BiNbO5 [P2_1/c, monoclinic] / r²SCAN+rVV10 / V/N 13.0 A^3/atom
AlNiO2 [C2/m, monoclinic] / DFT-r2SCAN / V/N 9.8 A^3/atom
AuCuSe [P2_1, monoclinic], NM calculation / r²SCAN+rVV10 / V/N 20.2 A^3/atom
AuCoCuSe3 [Pca2_1, orthorhombic] / r²SCAN+rVV10 / V/N 17.4 A^3/atom
Ti2La4O9 [P2/c, monoclinic] / r²SCAN+U / V/N 13.6 A^3/atom
SiTe3 [P2_1/c, monoclinic] / r²SCAN+rVV10 / V/N 34.7 A^3/atom
Ca2Si [P-62m] / r²SCAN+rVV10 / V/N 27.5 A^3/atom
Na4Li8Sn3Te2S10 [C2] / HSEsol / V/N 22.8 A^3/atom
AlBN2 [Pmc21] / DFT-r2SCAN / V/N 9.5 A^3/atom
Sr2RbAsI2 [P-6m2, hexagonal] / DFT-r2SCAN / V/N 39.9 A^3/atom
InMg2O4 [P1, triclinic] / DFT-r2SCAN / V/N 11.3 A^3/atom
FeP3N6 [I-42d, tetragonal] / r²SCAN+rVV10 / V/N 10.8 A^3/atom
Ga3Nb5 [I4/mcm, tetragonal] / DFT-r2SCAN / V/N 16.8 A^3/atom; vs measured: volume 16.78 Å³/atom (diffraction)
Li2Zr2TaN5 [C2/m] / DFT-r2SCAN / V/N 11.3 A^3/atom
Ru2NiCuO6 [R3, rhombohedral] / r²SCAN+U / V/N 10.3 A^3/atom
RhInSrO4 [P6_3mc, hexagonal] / DFT-r2SCAN / V/N 13.4 A^3/atom
HfSnMoTe6 [C2/m] / r²SCAN+rVV10 / V/N 29.9 A^3/atom
FePtSi [Pnma] / DFT-r2SCAN / V/N 13.7 A^3/atom
GaBiO3 [P6_3/mmc, hexagonal] / DFT-r2SCAN / V/N 13.4 A^3/atom
Fe6Co7Ni10Si7O40 [Cm, monoclinic] / DFT-r2SCAN / V/N 9.7 A^3/atom
epsilon-FeO2H [Pmn2_1, orthorhombic] / r²SCAN+U / V/N 8.3 A^3/atom; vs measured: volume 8.19 Å³/atom (diffraction)
CaMnBeP2 [P-3m1] / DFT-r2SCAN / V/N 17.7 A^3/atom
Mo12CoZn11O48 [C2, monoclinic] / r²SCAN+U / V/N 35.2 A^3/atom
Ir2CaO5 [Pbam, orthorhombic] / DFT-r2SCAN / V/N 11.3 A^3/atom
CaSeO4 [P3_121, trigonal] / DFT-r2SCAN / V/N 13.7 A^3/atom
AgBa2SbO5 [Cmmm, orthorhombic] / DFT-r2SCAN / V/N 16.2 A^3/atom
Ni3Ti2ZrAs [Pmmn, orthorhombic] / DFT-r2SCAN / V/N 14.2 A^3/atom
CeCoInCl6 [Pnn2] / r²SCAN+U / V/N 28.5 A^3/atom
Mo2Zn3N4 [R-3m, rhombohedral] / DFT-r2SCAN / V/N 11.3 A^3/atom
Zr2MgYSrN5 [R3m, rhombohedral] / DFT-r2SCAN / V/N 13.4 A^3/atom
LiK2Sb3O9 [P-3, trigonal] / DFT-r2SCAN / V/N 14.5 A^3/atom
SnHfCoO6 [P2_12_12, orthorhombic] / r²SCAN+U+rVV10 / V/N 11.0 A^3/atom